- Li₈GeO₆ (R3̄, #148), -0.8% biaxial strain in the (0001) plane: PBEsol average volume per atom 7.9 Å^3/atom [experimental value: unstrained Li8GeO6 (P63cm): volume 9.37 Å³/atom (diffraction)]
- VNbC2 (P-6m2): MACE-MPA-0 (machine-learned potential) bulk modulus K 207 GPa
- CuGaSiO4 (Cc), +0.5% biaxial strain in the (001) plane: SevenNet-l3i5 (machine-learned potential) (remark: doubtful: it relaxed to a cell whose proportions differ from the given one's by over 8%) average volume per atom 11.8 Å^3/atom
- BiSb₃Se₂Te₄, freestanding sheet, +1% uniaxial strain along a shortest lattice vector: HSE06@PBE IP 5.20 eV
- FeNiB₂ (Amm2, #38), +2.25% shear strain between [001] and [010]: PBEsol DOS near EF (about ±0.2 eV) 0.457 states/eV per atom, average electron speed at the Fermi level 3.002 10⁵ m/s, spin polarization P close to the Fermi level 5.84 %, largest local spin magnetic moment μ_spin 0.942 μ_B, ΔE vs. the undeformed cell 2.037 meV per atom, shearing stress (τ) 3.729 GPa
- Ba₃TaHf₂O₉ (P4/mmm, #123): PBE ΔEf -3.16 eV/atom
- Cd5ZnS5Se (P2): PBEsol average volume per atom 24.3 Å^3/atom
- Rb₃PdFeO₄ (Cmcm, #63): PBE+U cell length a 6.503 Å, lattice constant b 9.963 Å, unit cell dimension c 11.33 Å
- NiNaF₃ (Pm3̄m, #221): PBEsol (remark: doubtful; without LO-TO splitting) maximum zone-center phonon frequency (no LO-TO splitting) 528 1/cm
- LaMn₂Li₃ (P6/mmm, #191), +2.4% uniaxial strain along [1-100]: PBEsol net magnetic moment μ 0.00 μB/atom
- NiO (nickel oxide) (R3̄m, #166): HSE03 net magnetic moment μ 0.00 μB/atom
- In₃GaAl₂N₆ (P3m1, #156): PBEsol orientationally averaged effective hole mass (harmonic average) 0.521 m₀
- tetragonal LaC2 (I4/mmm), -0.8% uniaxial strain along [001]: PBE average volume per atom 17.0 Å^3/atom [experimental value: unstrained LaC2 (I4/mmm): volume 16.95 Å³/atom (diffraction)]
- TiNbNi₄Al₂ (R3̄m, #166): PET-OMat-S (machine-learned potential) (remark: without LO-TO splitting) maximum zone-center phonon frequency (no LO-TO splitting) 309 1/cm
- CuO (cupric oxide) (P4₂/mmc, #131): PBE average volume per atom 11.2 Å^3/atom [experimental value: CuO (C2/c): volume 10.13 Å³/atom (diffraction)]
- NiAg (R3̄m, #166): EAM (force field) lowest Γ-point phonon frequency excluding acoustic modes (imaginary reported as negative) 94.09 1/cm